Calculated properties

formula & symmetry & system & lab value & functional & remark & volume [Å³ per atom] \\
\hline
scandium monotelluride & P-6m2 & - & ScTe (P63/mmc): volume = 24.71 Å³/atom (293 K, diffraction) & GGA-PBEsol & - & 24.4 \\
hcp cadmium metal & - & - & volume = 21.59 Å³/atom (diffraction) & BLYP & - & 24.9 \\
NiRhCu$_{8}$ & P2/m & - & - & HSE & - & 12.0 \\
Hg$_{5}$S$_{4}$Se & R3m & - & - & HSE & - & 26.6 \\
BaScSn & P4/nmm & - & - & GGA-PBEsol & - & 32.8 \\
Sr$_{2}$Zn$_{2}$GeSn & P-6m2 & - & - & SCAN+rVV10 & - & 25.9 \\
BaInSb & Cmc2$_{1}$ & - & - & PET-OMat-S+D3(BJ) (machine-learned potential) & - & 37.2 \\
TaW5 & Cmmm & -2.4% uniaxial strain along [001] & - & GGA-PBEsol & - & 15.8 \\
NbMo2CrO6 & R3 & - & - & r2SCAN+rVV10 & doubtful & 10.7 \\
Rb$_{2}$PdClF$_{2}$Br & Amm2 & - & - & HSE & - & 26.7 \\
MgZrRhZn & F-43m & - & - & GGA-PBEsol & - & 16.5 \\
Ca$_{2}$ScWS$_{3}$O$_{3}$ & P1 & - & - & HSE & - & 17.3 \\